We ran DFT-HSE06 on LaCoC2 (space group Amm2) and found that its near-Fermi-level density of states (DOS, window half-width ≈ 0.4 eV) is 0.115 states/eV per atom.
When the (100) surface of scandium palladium arsenide (ScPd7As2) (space group #139) (6.0-Å-thick slab) is calculated with HISS, the near-Fermi-level density of states (DOS, window half-width ≈ 0.2 eV) is 0.252 states/eV per atom.
We ran r²SCAN+D4 on the (100) surface of AgIBr2 (space group C2/m) (7.4 Å film) and found that its surface energy is 0.2 J m-2.
When Nb4NiPt intermetallic (space group #10) is calculated with optPBE-vdW, the near-Fermi-level density of states (DOS, window half-width ≈ 0.4 eV) is 0.844 states/eV per atom and the ΔE_mix vs. Fmmm Nb2Pt and Fmmm Nb2Ni is -10.75 meV/atom.
We ran rVV10 on a neutral O vacancy (VO) in rubidium lithium tungsten oxide (RbLiWO4) (space group #82) (vs. pure elements, 28 atoms/cell) (remark: doubtful: it includes the strain energy of another functional's geometry) and found that its ΔEf is 4.9 eV.
We ran DFT (LDA) on neutral antisite Te on the Se sublattice (TeSe) (site 2 of 4) in a sheet of PtHf2Se4Te2 (27 atoms per supercell) and found that its ionization potential is 4.9 eV.
When lanthanum gadolinium aluminum fluoride (La2GdAl3F18) (space group #71) is calculated with DFT-PBEsol, the formation energy from the elements is -3.8 eV per atom.
When hafnium silver germanide (HfAgGe2) (space group #129) is calculated with PET-OMat-S (machine-learned potential), the volume is 18 Å3/atom.
When a (001)-oriented film of Fe5Co6Al intermetallic (thickness ≈ 12 Å, indexed as {110} in the underlying cubic cell, Ir substituted for the outermost Co) is calculated with DFT-PBEsol, the net magnetic moment μ is 1.7 Bohr magnetons per atom.
We ran rev-vdW-DF2 on Li2IrCl6 (lithium hexachloroiridate(IV)) (space group #148) and found that its net magnetic moment μ is 0.1 Bohr magnetons per atom.
When an As atom occupying a Se lattice site (AsSe) (site 5 of 5) in MoW3S3Se5 (space group #6) (1/20 substitution) is calculated with BEEF-vdW, the computed widest band gap in the vicinity of the Fermi level is 1.055 eV and the computed highest occupied to lowest unoccupied eigenvalue gap is 0.000 eV.
We ran DFT-r2SCAN on B2 AlSc and found that its volume is 19 Å3/atom.
When a Co atom occupying a Li lattice site (CoLi) in Ca2LiNTe (space group #123) (1/6 substitution) is calculated with AM05 (remark: doubtful: it includes the strain energy of another functional's geometry), the energy of substitution is 1.9 eV.
We ran BLYP on In substituting for Hg in Cu2HgSiS4 (space group Pmn21) (1 in 4) (remark: doubtful: it includes the strain energy of another functional's geometry) and found that its energy of substitution is -0.1 eV.
We ran DFT-PBEsol on Ba3Ag7In2 intermetallic (space group #166) and found that its elastic tensor component C33 is 96.19 GPa, its elastic tensor component C44 is 21.05 GPa, its Voigt-Reuss-Hill Poisson ratio ν_VRH is 0.354, its longitudinal wave velocity of the polycrystalline aggregate is 3.020 km s⁻¹, its vt (polycrystal) is 1.435 km s⁻¹ and its ΘD (elastic) is 166.0 K.
When neutral antisite S on the Ga sublattice (SGa) (next to 1 Ga, 2 S and 1 Se) in a sheet of ordered GaSe0.5S0.5 (vs. pure elements, 32 atoms/cell) is calculated with r²SCAN+D3(BJ)-ATM (remark: doubtful: it includes the strain energy of another functional's geometry), the ΔEf is 2.9 eV.
When CuSrSeF (100) (space group #129) (4.0-Å-thick slab) is calculated with N12-SX, the computed bandgap is 1.8 eV. In experiments on CuSrSeF (P4/nmm), the optical gap is 2.8 eV (at an unstated temperature, by optical transmission, on a film).
We ran PBEsol+SOC on a neutral Cu interstitial defect (Cu_i) in Co4B6O13 (space group #217) (46 atoms per supercell) (remark: not the ground state) and found that its total spin moment per cell is 22.97 μ_B, its largest on-site spin moment is 2.552 μ_B and its magnitude of the largest atomic orbital magnetic moment is 0.199 μ_B.
We ran DFT-PBEsol on the (10-10) surface of YRuCo2Ga4 (space group R-3m) (4.7 Å film) and found that its workfunction is 4.0 eV.
When the (100) surface of Ca2Cu2Sn (space group C2/c) (14.1 Å film) is calculated with DFT-PBEsol, the near-Fermi-level density of states (DOS, window half-width ≈ 0.2 eV) is 0.438 states/eV per atom.
When a (110) film of Ca3SnSe4 (about 12 Å thick ({100} on the underlying cubic axes), with Mg for the outermost Ca) is calculated with DFT-PBEsol, the average distance from each atom to its closest neighbor is 2.719 Å, the vertical distance between the top and bottom atoms is 8.839 Å and the dNN between a substituted site and the rest of the film is 2.611 Å.
When a neutral Te vacancy (VTe) (site 2 of 4) in Ge3Sb2Se2Te4 (space group #8) (vs. pure elements, 33 atoms/cell) is calculated with TM (remark: doubtful: it includes the strain energy of another functional's geometry), the ΔEf is 1.5 eV.
When the (11-20) surface of CdIn4Sb4S (space group R3m) (6.8 Å film) is calculated with DFT-r2SCAN, the surface energy is 0.4 J m-2.
When a Ge atom occupying a P lattice site (GeP) in Ca4PBr5 (space group #12) (1/4 substitution) is calculated with DFT-PBEsol, the total spin moment per cell is 1 μ_B and the largest on-site spin moment is 0.366 μ_B.
When the (101) surface of BaSc4Al5 intermetallic (space group #123) (13.6-Å-thick slab) is calculated with rev-vdW-DF2, the computed bandgap is 0.0 eV.
When barium zinc hydride (Ba2ZnH6) (space group #69) is calculated with MACE-MPA-0 (machine-learned potential), the volume is 14 Å3/atom.
When CdPb2S2Se (010) (space group #1) (4.2-Å-thick slab) is calculated with GAM, the electron affinity is 3.3 eV.
When ScAsSe (001) (space group #62) (9.0-Å-thick slab) is calculated with HISS (remark: doubtful: it includes the strain energy of another functional's geometry), the surface energy is 0.7 J m-2.
We ran PBEsol+DMFT on MnCoGa intermetallic (space group #107) and found that its computed bandgap is 0.0 eV.
We ran DFT-r2SCAN on an As atom occupying a Te lattice site (AsTe) in MnCd4Se4Te (space group #82) (1/4 substitution) and found that its unit-cell parameter a is 9.711 Å, its c lattice constant is 6.120 Å, its mean dopant-site bond length (CN = 4) is 2.584 Å and its change in cell volume per atom is -1.249 %.
We ran DFT-PBEsol on the (010) surface of magnesium rhodium silicide (MgRhSi2) (space group #63) (17.9-Å-thick slab) and found that its computed bandgap is 0.0 eV.
We ran DFT-r2SCAN on the neutral Mg self-interstitial (Mg_i) in BaMg4In8 intermetallic (space group #12) (26 atoms per supercell) (remark: doubtful) and found that its near-Fermi-level density of states (DOS, window half-width ≈ 0.4 eV) is 0.363 states/eV per atom.